When ordered In0.6Ga0.4P (100) [I-4m2] (8.0 Å film) is calculated with DFT (PBEsol), the computed smallest direct gap is 1.268 eV.

When BaMgAsH (101) [P4/nmm] (11.9 Å film) is calculated with HSE06 hybrid DFT, the computed smallest direct gap is 2.229 eV.

We ran HSE06 hybrid DFT on the (11-20) surface of SrAs [P-6m2] (9.6 Å film) and found that its computed smallest direct gap is 0.305 eV.

When the (110) surface of NaCdAs [F-43m] (13.8 Å film) is calculated with HISS, the computed smallest direct gap is 0.891 eV.

We ran HSE06 hybrid DFT on the (100) surface of FrNa2AsS4 [I-42m] (14.4 Å film) and found that its computed smallest direct gap is 3.173 eV.

We ran BEEF-vdW on the (100) surface of BaAl2Te4 [P4/nbm] (12.7 Å film) and found that its computed smallest direct gap is 1.943 eV.

When the (001) surface of K4InBr5 [I4/m] (6.5 Å film) is calculated with HISS, the computed smallest direct gap is 4.875 eV.

We ran HISS+SOC on ZrMo2SiC4 (11-20) [P3m1] (3.4 Å film) (remark: doubtful) and found that its computed smallest direct gap is 0.405 eV.

When CsVS2 [C2/c] is calculated with r2SCAN meta-GGA, the computed smallest direct gap is 0.584 eV.

When a 2D slab of NaCN4H3O [Pmma] (2 layers) is calculated with MS1, the computed smallest direct gap is 5.125 eV.

When BaSn5Te6 (010) [C2/m] (20.4 Å film) is calculated with r2SCAN meta-GGA, the computed smallest direct gap is 0.575 eV.

We ran HISS on ordered Mg0.5Zn0.5S [Pnma] and found that its computed smallest direct gap is 4.268 eV.

When CsBiSTe (11-20) [R3m] (10.9 Å film) is calculated with r2SCAN meta-GGA, the computed smallest direct gap is 1.558 eV.

We ran HSE12s on Cu2SiS3 (010) [Fdd2] (5.5 Å film) and found that its computed smallest direct gap is 1.749 eV. As measured, bulk Cu2SiS3 (Cc) has a band gap of 2.56 eV (powder).

When honeycomb lithium iridate (010) (12.6 Å film) is calculated with HSE06 hybrid DFT, the computed smallest direct gap is 1.179 eV. As measured, bulk Li2IrO3 (C2/m) has a band gap of 0.34 eV (optical conductivity onset).

We ran rVV10 on a 2D slab of Y2GeCl2 [P-3m1] (1 layer) (remark: doubtful: the gap is so narrow that the bands may be crossed or inverted) and found that its computed smallest direct gap is 0.543 eV.

We ran sX-LDA on ZrPtSSe3 [Cm] and found that its computed smallest direct gap is 0.940 eV.

We ran r2SCAN meta-GGA on the (100) surface of AgTlI2 [I4/mcm] (4.1 Å film) and found that its computed smallest direct gap is 2.457 eV.

We ran HSE06+D3 on a 2D slab of ordered In0.5Ga0.5S0.75Se0.25 [Cm] (2 layers) and found that its computed smallest direct gap is 2.442 eV.

We ran HSE06 hybrid DFT on the (100) surface of Si4C3Ge [Pmn21] (8.0 Å film) and found that its computed smallest direct gap is 1.246 eV.

We ran HSE12 on Pb3SeTe2 (010) [Pmmn] (12.7 Å film) and found that its computed smallest direct gap is 1.639 eV.

When the (010) surface of Al2O3 [C2/c] (11.5 Å film) is calculated with TASK, the computed smallest direct gap is 6.113 eV. Experimentally, bulk Al2O3 (α (corundum), R-3c) has a band gap of 9.0 eV (approximate value).

We ran HISS on the (100) surface of MgTl2Cl4 [C2/m] (11.6 Å film) and found that its computed smallest direct gap is 4.849 eV.

We ran r2SCAN meta-GGA on PbSbO2I [Cmcm] and found that its computed smallest direct gap is 2.328 eV. Experiment gives PbSbO2I (alloy, I4/mmm) a band gap of 2.48 eV (UV/Vis diffuse reflectance).

When CaSnTeO6 (11-20) [P312] (7.9 Å film) is calculated with r2SCAN meta-GGA, the computed smallest direct gap is 1.879 eV.

When a 2D slab of ordered Hf0.4Zr0.6S1.4Se0.6 [Cm] (2 layers) is calculated with r²SCAN+D3(BJ), the computed smallest direct gap is 1.113 eV.

We ran HSE06 hybrid DFT on Li6S2Se [I4/mmm] and found that its computed smallest direct gap is 4.384 eV.

We ran r²SCAN+rVV10 on Y2NiZnO6 [R-3] and found that its computed smallest direct gap is 1.874 eV.

When the (100) surface of TiRuO3 [P21/m] (10.4 Å film) is calculated with SOGGA, the computed smallest direct gap is 0.267 eV.

When BaWN3 (010) [C2/m] (7.7 Å film) is calculated with TASK, the computed smallest direct gap is 1.509 eV.

We ran HSE06 hybrid DFT on a (001)-oriented surface of gallium phosphide (GaP) [P4_2/mnm] (5.8 Å film) and found that its computed smallest direct gap is 1.592 eV. Experiment gives bulk GaP (zincblende, F-43m) a smallest direct gap of 2.78 eV (300 K, at zone centre).

We ran HISS on ordered Cd0.4Zn0.6S (100) [C2] (8.8 Å film) and found that its computed smallest direct gap is 2.751 eV.